{"formula": "Ga3ScO6", "sg": "Cm", "case": "at 4 GPa", "xc": "DFT-PBE", "V/N [Å³/atom]": 10.7}
{"formula": "NiO", "case": "2D sheet, strained +1% along both in-plane axes", "xc": "DFT-HSE06", "remark": "doubtful: this k-mesh is coarse for a metal", "work function φ [eV]": 4.99}
{"formula": "NiTi2", "sg": "Fm-3m", "xc": "DFT-PBE", "V/N [Å³/atom]": 16.7, "measured": "NiTi2 (Fd-3m): volume = 15.11 Å³/atom (diffraction)"}
{"formula": "HfSnO4", "sg": "P-4m2", "case": "under 10 GPa pressure", "xc": "DFT-HSE06", "calculated minimum direct energy gap [eV]": 3.885}